At the PBEsol level, AlGaNAs [P3m1, No. 156] (-1.2% uniaxial strain along [11-20]) shows a mean transverse strain of 0.336 %.
At the r2SCAN level, TiHfBiKO₆ [F-43m, No. 216] (remark: without LO-TO splitting) shows a highest zone-center phonon frequency of 874 cm⁻¹.
According to PBE, elpasolite dicesium sodium yttrium hexachloride has a shear modulus (Hill average) of 9.81 GPa, a Young's modulus (Hill average) of 24.88 GPa, an elastic constant C11 of 33.97 GPa, an elastic constant C12 of 9.84 GPa and an elastic constant C44 of 8.54 GPa.
At the SevenNet-l3i5 (machine-learned potential) level, the manganese hafnium oxide MnHfO₃ [R3c, No. 161] (+1.5% biaxial strain in the (0001) plane) shows a volume of 13 Å³ per atom.
According to PBEsol, BaSrHfZrO6 [R-3m] (-1% uniaxial strain along [1-100]) has a volume of 14 Å³ per atom.
At the PBE+D3 level, ordered In₀.₂₅Ga₀.₇₅Sb [Pmm2, No. 25] shows a theoretical band gap of 0.0 eV. Measurements on In0.25Ga0.75Sb (alloy, F-43m) find a band gap of 0.5 eV (polycrystal, 300 K, electrical and optical).
At the MACE-MPA-0 (machine-learned potential) level, the Fe-Pt-Co compound Fe₂PtCo₉ [P4/mmm, No. 123] shows a bulk modulus of 176 GPa.
At the PBE level, the iron germanide Fe₇Ge₄ [P-6m2, No. 187] (-1% biaxial strain in the (11-20) plane) shows a lattice constant a of 4.042 Å, a lattice constant c of 9.846 Å, a density of 8.052 g/cm³, a mean distance to the nearest neighbour of 2.374 Å, a shortest distance from Ge to its first shell of neighbours of 2.330 Å and a longest distance from Ge to its first shell of neighbours of 2.695 Å.
At the PBEsol level, Zr₄CAs₄ [I4/mmm, No. 139] (-3.6% biaxial strain in the (001) plane) shows a lowest optical phonon at the zone centre (negative if imaginary) of -87.63 cm⁻¹.
According to PBE, MnP-type iridium monosilicide [Pnma, No. 62] has a density of states within about 0.4 eV of the Fermi level of 0.363 states/eV per atom.
At the PET-OMat-S (machine-learned potential) level, the Y-Hf-Fe compound YHfFe₄ [F-43m, No. 216] shows a volume of 15 Å³ per atom.
According to vdW-DF-C09, AgCuIn4 [I422] (+2% uniaxial strain along [001]) (remark: doubtful) has an energy relative to the unstrained cell of 1.244 meV/atom.
According to EAM (force field), TiMoCo [Ima2] (+1.2% biaxial strain in the (100) plane) has a volume of 15 Å³ per atom.
According to PET-OMat-S (machine-learned potential), the molybdenum manganese oxide MoMnO₄ [Cmmm, No. 65] (remark: doubtful: it relaxed to a cell whose proportions differ from the given one's by over 8%) has a lowest optical phonon at the zone centre (negative if imaginary) of 51.18 cm⁻¹.
At the revPBE level, ordered GeSe₀.₅S₀.₅ [P4/mmm, No. 123] shows a theoretical band gap of 0.0 eV. Measurements on GeSe0.5S0.5 (alloy, Pnma) find a band gap of 1.38 eV (polarised absorption and photoreflectance).
At the PBE level, Mo₂Hf₄BN [P-3m1, No. 164] (at 4 GPa) shows a theoretical band gap of 0.0 eV.